First-principles data

1. orthorhombic vanadium cobalt nickel silicide VCoNi<sub>2</sub>Si<sub>5</sub> (Imm2): PBEsol compression modulus 181 GPa
2. cubic francium palladium hydride Fr<sub>2</sub>PdH<sub>6</sub> (Fm-3m): PBEsol compression modulus 13 GPa
3. hexagonal GeSi<sub>2</sub>Ta<sub>3</sub>V<sub>3</sub> (P-6): PBEsol compression modulus 207 GPa
4. cubic cesium rubidium chromium fluoride Cs<sub>2</sub>RbCrF<sub>6</sub> (Fm-3m): PET-OMat-S (machine-learned potential) compression modulus 31 GPa
5. monoclinic GeTe (P2<sub>1</sub>): r2SCAN+D3(BJ) compression modulus 25 GPa [expt.: GeTe (rhombohedral, R3m): bulk modulus 38.7 GPa (ceramic, 300 K, derived from ultrasonic sound velocities)]
6. orthorhombic Ti<sub>6</sub>V<sub>6</sub>Cr<sub>2</sub>Cu intermetallic (Fmmm): MACE-MPA-0 (machine-learned potential) compression modulus 124 GPa
7. trigonal tantalum niobium vanadium nitride Ta<sub>2</sub>Nb<sub>3</sub>V<sub>2</sub>N<sub>7</sub> (P3m1): PET-OMAD-S (machine-learned potential) compression modulus 309 GPa
8. Y3Pt2AuZn3 (P-62m): MACE-MPA-0 (machine-learned potential) compression modulus 87 GPa
9. rhombohedral HNbSe<sub>2</sub> (R3m): HSE06+D3 compression modulus 48 GPa
10. cubic AuInSn intermetallic (F-43m): PBEsol compression modulus 75 GPa
11. Pb2SnSeTe2 (P3m1): PET-MAD-S 1.6 (machine-learned potential) compression modulus 42 GPa
12. orthorhombic Mg<sub>3</sub>Hf<sub>2</sub>TiPd<sub>6</sub> intermetallic (Cmmm): MACE-MPA-0 (machine-learned potential) compression modulus 84 GPa
13. trigonal strontium iron oxide SrFe<sub>2</sub>O<sub>6</sub> (P-31m): r²SCAN compression modulus 115 GPa
14. monoclinic Hg<sub>2</sub>S<sub>3</sub>SeTeZn<sub>3</sub> (Pm): Stillinger-Weber (force field) compression modulus 79 GPa
15. rhombohedral Ta<sub>5</sub>Nb<sub>2</sub>Ni<sub>6</sub> intermetallic (R-3m): PBEsol compression modulus 231 GPa
16. monoclinic calcium yttrium copper telluride CaYCuTe<sub>3</sub> (P2<sub>1</sub>/m): PET-OMAD-S+D3(BJ) (machine-learned potential) compression modulus 46 GPa